Computed values

We ran DFT (LDA) on Mn2CoAl3 (P4/mmm) (remark: doubtful: it relaxed to a cell whose proportions differ from the given one's by over 8%) and found that its magnetic moment is 0.58 μB/atom.

We ran DFT-PBEsol on NdCuCoP2 (I-4m2) and found that its magnetic moment is 0.63 μB/atom.

We ran hybrid DFT (HSE06) on PdNi3 (I4/mmm) and found that its magnetic moment is 0.77 μB/atom. As measured, Ni0.75Pd0.25 (alloy, Fm-3m) has a saturation moment per atom of 0.59 μB.

We ran WC on holmium cesium selenide (HoCsSe$_{2}$) (R$\bar{3}$m) and found that its magnetic moment is 1.00 μB/atom.

When the Hf-Mn-Cu compound Hf$_{4}$MnCu (P4/mmm) (uniaxial strain ∥ [100]: +0.5%) is calculated with DFT-PBEsol, the magnetic moment is 0.07 μB/atom.

When platinum nickel germanide (Pt$_{2}$Ni$_{9}$Ge) (I4/mmm) (ordered I4/mmm structure with 67% unlike-atom pairs) is calculated with BEEF-vdW, the magnetic moment is 0.36 μB/atom.

We ran DFT (r2SCAN) on Co2AlIn (P-3m1) (on the lattice of Rh2AlIn) and found that its magnetic moment is 0.36 μB/atom.

When strontium iron chromium oxide (SrFeCr$_{2}$O$_{8}$) (P$\bar{3}$m1) (uniaxial strain ∥ [11$\bar{2}$0]: -2%) is calculated with mTASK, the magnetic moment is 0.33 μB/atom.

When the Co-Pd-Ni compound Co$_{3}$PdNi$_{2}$ (Amm2) is calculated with HISS, the magnetic moment is 1.29 μB/atom.

When B1 neptunium monotelluride is calculated with DFT (LDA), the magnetic moment is 2.12 μB/atom.

When strontium manganese telluride (SrMn$_{2}$Te$_{3}$) (P$\bar{3}$m1) is calculated with mTASK (remark: not the ground state), the magnetic moment is 1.67 μB/atom.

When the Co-Pd-Fe compound Co$_{2}$PdFe$_{4}$ (I4mm) (ε$_{biax}$ = +1.6% in the (110) plane) is calculated with hybrid DFT (HSE06), the magnetic moment is 2.30 μB/atom.

When CaFe2B2 (I4/mmm) (at 2 GPa) is calculated with DFT (r2SCAN), the magnetic moment is 0.40 μB/atom.

We ran DFT (r2SCAN) on strontium ruthenium iron oxide (SrRuFeO$_{6}$) (P$\bar{3}$1c) and found that its magnetic moment is 0.67 μB/atom.

When GdOCl (P4/nmm) (+1.5% uniaxial strain along [001]) is calculated with hybrid DFT (HSE06), the magnetic moment is 2.33 μB/atom.

We ran DFT-PBEsol on IrCo7 (Fm-3m) and found that its magnetic moment is 1.53 μB/atom.

We ran mTASK on C$_{8}$H$_{20}$AsLiO$_{4}$ (C2/c) (at 6 GPa) and found that its magnetic moment is 0.06 μB/atom.

We ran DFT-PBEsol on the Pt-Co-Al compound PtCo$_{5}$Al$_{6}$ (Cmmm) and found that its magnetic moment is 0.12 μB/atom.

When YFe2 (Fd-3m) is calculated with vdW-DF2, the magnetic moment is 1.22 μB/atom. Experiment gives it a saturation moment per atom of 0.967 μB (0 K).

We ran hybrid DFT (HSE06) on iron gallium oxide (Fe$_{2}$Ga$_{2}$O$_{5}$) (P$\bar{3}$m1) (ferromagnetic order) and found that its magnetic moment is 0.90 μB/atom.

When yttrium iron carbide (Y$_{2}$FeC$_{2}$) (C2/m) (ε$_{biax}$ = +3% in the (001) plane) is calculated with DFT (r2SCAN), the magnetic moment is 0.18 μB/atom.

We ran DFT-PBEsol on the V-Al-Fe compound V$_{2}$Al$_{5}$Fe (Cmmm) and found that its magnetic moment is 0.54 μB/atom.

We ran r2SCAN+SOC on iron indium silicide (Fe$_{2}$InSi) (P4/mmm) (fixed Fe$_{2}$AlSi cell) and found that its magnetic moment is 0.09 μB/atom.

When the Zr-Fe-Ir compound Zr$_{4}$FeIr$_{3}$ (I4/mmm) is calculated with rev-vdW-DF2, the magnetic moment is 0.20 μB/atom.